Computed values

formula; space group; method; remark; result; experiment
Rb4N5(N3)I2; Amm2; r2SCAN+rVV10; -; decomposition energy (negative if stable) 81 meV/atom; -
Li3Ni4P4; I4/mmm; r²SCAN; -; "density 4.40 g/cc; decomposition energy (negative if stable) 32 meV/atom; cohesive energy per atom 4.01 eV/atom; electronic DOS g(E_F) 0.54 per eV per atom"; -
scheelite-type silver(I) perrhenate; -; r2SCAN+rVV10; -; atomic volume 13.5 Å³ per atom; volume 14.18 Å³/atom (297 K, diffraction)
Cs2PdAs2; Cmcm; HSEsol; -; atomic volume 33.0 Å³ per atom; -
Ta2VCo3; P6_3/mmc; r²SCAN; -; atomic volume 12.9 Å³ per atom; -
Sc2Mg3Zn7; P-3m1; r²SCAN; -; B_0 73 GPa; -
Ra3CoO5; I4/mcm; r2SCAN+U; -; net magnetic moment μ 0.00 μB per atom; -
YHSe; P-6m2; DD-r2SCANH with spin-orbit coupling; -; calculated energy band gap 2.67 eV; -
BiSiS3; P2_1/c; r2SCAN+rVV10; -; calculated direct gap E_g^dir 1.79 eV; -
MnV5O6; Pmmm; r2SCAN+U; -; "highest magnetic moment on any atom 4.18 Bohr magnetons; saturation magnetic polarisation J_s 0.00 T; energetic preference for ferromagnetism over the lowest-lying alternative ordering -267 meV per magnetic atom"; -
CuNiWS4; P-42c; r²SCAN; the magnetic order is undecided; net magnetic moment μ 0.00 μB per atom; -
LiBe2GaSe4; I-4; HSE; -; calculated energy band gap 3.08 eV; -
Li3Cr5Te8; R-3m; GGA-PBE; -; ΔE_f -0.36 eV/atom; -
Cs2RuAsH6; P-3m1; r²SCAN; -; ΔE_f 0.01 eV/atom; -
LiVO2; Fd-3m; r²SCAN; -; "density 4.29 g/cc; cohesive energy per atom 5.52 eV/atom"; density 4.23 g/cm³ (high-pressure form, cubic, single crystal)
KAgSe; P63/mmc; r2SCAN+rVV10; -; atomic volume 26.4 Å³ per atom; KAgSe (P4/nmm): volume 25.84 Å³/atom (diffraction)
NaCaAl4; Pmma; r²SCAN; -; "density 2.26 g/cc; cohesive energy per atom 3.09 eV/atom; electronic DOS g(E_F) 0.45 per eV per atom"; -
LiCd(OH)3; R3c; r2SCAN+D4; -; atomic volume 8.6 Å³ per atom; -
NH4PBr4; P-1; r2SCAN+D4; -; ΔE_f -0.49 eV/atom; -
CsCa(NO2)3; R3; HSE; -; "calculated direct gap E_g^dir 4.83 eV; density 2.94 g/cc; decomposition energy (negative if stable) 107 meV/atom"; -
KCuMnS3; Cmcm; r²SCAN; -; ΔE_f -0.86 eV/atom; -
NbSeSCl2; P-1; HSE; -; calculated direct gap E_g^dir 2.30 eV; -
BiMnO(AsO4); P-1; r2SCAN+rVV10; -; "density 6.42 g/cc; decomposition energy (negative if stable) 28 meV/atom; cohesive energy per atom 4.55 eV/atom"; -
DyB3O6 (dysprosium metaborate); P1; r2SCAN+rVV10; -; ΔE_f -2.97 eV/atom; -
InS; Pnnm; r²SCAN; -; "density 4.91 g/cc; decomposition energy (negative if stable) -37 meV/atom; cohesive energy per atom 3.38 eV/atom"; density 5.18 g/cm³
ThGeSe; I4/mmm; r²SCAN; -; net magnetic moment μ 0.00 μB per atom; -
Co2OF3; P2_1; r2SCAN+U; -; ΔE_f -1.97 eV/atom; -
HgCdS2; R3m; r2SCAN+rVV10; -; "shear modulus μ 15 GPa; Young's modulus 40 GPa"; -
Cs2CaI2Cl2; I4/mmm; r²SCAN; -; "density 3.63 g/cc; decomposition energy (negative if stable) -23 meV/atom; cohesive energy per atom 3.45 eV/atom"; -
YAu4; I4/m; r²SCAN; -; "shear modulus μ 28 GPa; Young's modulus 77 GPa"; -
Ca2Ge (dicalcium germanide); Pnma; HSE; -; calculated energy band gap 0.74 eV; -
RbTcClF4; Ima2; r²SCAN; -; atomic volume 20.2 Å³ per atom; -